Calculated properties

We ran DFT-r2SCAN on RuRh2CoAl4 (P4mm) (-2.25% biaxial strain in the (001) plane, other dimensions held) and found that its density of states within about 0.2 eV of the Fermi energy is 0.249 states/eV per atom, its energy difference ΔE with respect to the unstrained lattice is 21.47 meV atom⁻¹ and its ⟨σ∥⟩ (tension positive) is -12.57 GPa.
We ran DFT-r2SCAN on zinc-blende boron monophosphide and found that its VRH Poisson's ratio is 0.117, its Vickers hardness (empirical model) is 26.48 GPa, its longitudinal sound speed in the polycrystalline material is 11.64 km/s, its shear sound speed (polycrystalline) is 7.670 km/s and its Debye temperature (elastic) is 1103 K. In the lab, BP (F-43m) shows a Poisson's ratio of 0.19, a nanoindentation hardness of 26 GPa (polycrystal, load 0.5 N, Berkovich nanoindentation) and a Debye temperature of 985 K.
When In (indium metal) (#194) is calculated with DFT-r2SCAN, the density of states within about 0.2 eV of the Fermi energy is 0.407 states/eV per atom and the Fermi-surface average of vF is 13.27 10⁵ m/s.
We ran SevenNet-l3i5 (machine-learned potential) on Ba2Fe4S3Se3 (#38) and found that its bulk modulus B is 45 GPa.
We ran DFT-PBEsol on Pb2ZrHfO6 (P4/mmm) and found that its formation energy per atom is -2.58 eV/atom.
When ordered Ge0.5Si0.5C (#187) is calculated with PBE+D3(BJ), the a is 3.161 angstrom, the c lattice constant is 6.689 angstrom, the volumetric mass density is 3.579 g cm⁻³, the average nearest-neighbour interatomic distance is 1.825 angstrom, the smallest first-neighbour distance of germanium is 1.825 angstrom and the largest Ge–ligand distance in the first coordination shell is 1.825 angstrom.
When ruthenium nickel silicide (RuNiSi4) (#166) is calculated with PW91, the density of states within about 0.2 eV of the Fermi energy is 0.348 states/eV per atom.
We ran MACE-MPA-0 (machine-learned potential) on SrZrO2 (R3m) and found that its formation energy per atom is -2.60 eV/atom.
When a freestanding sheet of tantalum tungsten sulfide (TaWS4) (in-plane uniaxial ε = +2.25%, ⊥ shortest lattice translation, other dimensions kept constant) is calculated with DFT-PBE, the density of states within about 0.2 eV of the Fermi energy is 0.393 states/eV per atom, the energy difference ΔE with respect to the unstrained lattice is 6.107 meV atom⁻¹ and the uniaxial stress (tension positive) is 2.825 N/m.
We ran DFT-r2SCAN on ordered Ba0.5Sr0.5O (#123) and found that its computed E_gap is 2.60 eV.
When intermetallic Mn2Co3Pd3 (#115) is calculated with DFT-PBE, the computed E_gap is 0.00 eV.
We ran GW (G₀W₀@PBEsol) on ordered MoSe0.5Te1.5 (#156) (uniaxial strain ε = -0.8% along [0001]) and found that its computed E_gap is 0.89 eV.